Simulation summary

crystal, symmetry, system, method, remark, mean atomic volume [Å3/atom], experiment
VMn3Se6, R-3, +1.6% biaxial strain in the (0001) plane, SevenNet-0 (machine-learned potential), -, 21.2, -
NiRu4, I4/mmm, -, r²SCAN, -, 13.1, -
La4YZr3Bi2Sb2, C2, -, r²SCAN, -, 29.6, -
La2Ni3, Cmce, -1% uniaxial strain along [001], LDA, -, 17.9, unstrained La2Ni3 (Cmce): volume 19.68 Å³/atom (diffraction)
As2Ga2S3Te3, R3m, +0.5% biaxial strain in the (0001) plane, r²SCAN+rVV10, -, 23.4, -
C2N2, Pbca, +2% biaxial strain in the (001) plane, r²SCAN+D3(BJ), -, 16.2, -
Ag8CuSb3, P3m1, -, r²SCAN+SOC, -, 19.8, -
MnIr4CuCd2, P4/mmm, -, GAM, doubtful, 15.8, -
Ag7Ni2, I4/mmm, -, r²SCAN, -, 15.7, -
ZrFeC2, P4/nmm, -, rVV10, -, 10.5, -
RhNi2Cu2Al5, P4mm, -, GGA-PBEsol, -, 12.5, -
ordered Mg0.25Hg0.75Se0.75Te0.25, P3m1, +1.5% biaxial strain in the (11-20) plane, r²SCAN, -, 30.7, -
SnGe3Si6, I-4m2, -, r²SCAN, -, 22.1, -
Na2Cu3O4, Immm, -, GGA-PBEsol, -, 11.0, -
α-PbO2, -, -, GGA-PBEsol, -, 13.7, volume 13.49 Å³/atom (diffraction)
Na3NiO2, P42/mnm, -, SevenNet-0 (machine-learned potential), -, 15.6, -